Simulation summary

PBEsol run on Hf₃Nb₄N₇ in C2/m finished: elastic Debye temperature = 552.5 K
MS-PBEl run on Nb₅Zn in P4/mmm finished: volume = 17.4 Å³ per atom
HSE06 run on Sr₂ZnPBi in Cmc2₁, under an applied pressure of 2 GPa finished: calculated smallest direct gap = 0.366 eV
PBEsol run on Cd₃BeS₂Te₂ in Pmm2 finished: lowest optical phonon at the zone centre (negative if imaginary) = 29.02 cm⁻¹
PET-OMat-S (machine-learned potential) run on CaZn₂O₃ in P3m1, under an applied pressure of 3 GPa finished: volume = 13.7 Å³ per atom
r²SCAN run on B₅AlP₅As in P3m1, -3% uniaxial strain parallel to [11-20] finished: lattice constant a = 3.297 Å, lattice constant c = 16.84 Å, density = 3.315 g/cm³, mean distance to the nearest neighbour = 1.999 Å, shortest distance from Al to its first shell of neighbours = 2.205 Å, longest distance from Al to its first shell of neighbours = 2.371 Å
PET-OMAD-S+D3(BJ) (machine-learned potential) run on HfZrSnS₃Se₃ in Cm (remark: without LO-TO splitting) finished: top optical phonon = 317 cm⁻¹
MGGAC run on Pr2O2S in P-3m1, +0.5% biaxial strain in the (11-20) plane finished: calculated band gap = 1.06 eV
B1WC run on Sr₄CaTe₅ in R-3m finished: calculated band gap = 2.49 eV
PET-OMat-S+D3(BJ) (machine-learned potential) run on Mg₅Be₂Se₃Te₄ in R3m finished: lowest optical phonon at the zone centre (negative if imaginary) = 15.69 cm⁻¹
PET-OMAD-S (machine-learned potential) run on Zr₅TaSi₄ in P4/m, +2.4% (001) biaxial strain finished: energy relative to the unstrained cell = 13.92 meV/atom, mean in-plane stress, positive in tension = 5.170 GPa
BEEF-vdW run on Au₅Ni₄ in C2/m, ferromagnetic order finished: density of states within about 0.4 eV of the Fermi level = 1.312 states/eV per atom, largest spin moment on one atom = 0.313 μB
PBEsol run on AgZnGaSe₃ in Cm, +0.5% uniaxial strain parallel to [010] finished: volume = 23.7 Å³ per atom
r²SCAN run on LuRuZn4 in F-43m finished: volume = 14.9 Å³ per atom
r²SCAN run on FeB-type hafnium monosilicide finished: density of states within about 0.2 eV of the Fermi level = 0.208 states/eV per atom, shear modulus (Hill average) = 104.4 GPa, Young's modulus (Hill average) = 257.9 GPa, Poisson's ratio (Hill average) = 0.235, longitudinal speed of sound in a polycrystal = 5.450 km/s, transverse speed of sound in a polycrystal = 3.205 km/s
HSE06 run on Cu₃Sn in P6₃/mmc finished: volume = 14.4 Å³ per atom [experiment: Cu3Sn (Cmcm): volume = 14.29 Å³/atom (293 K, diffraction)]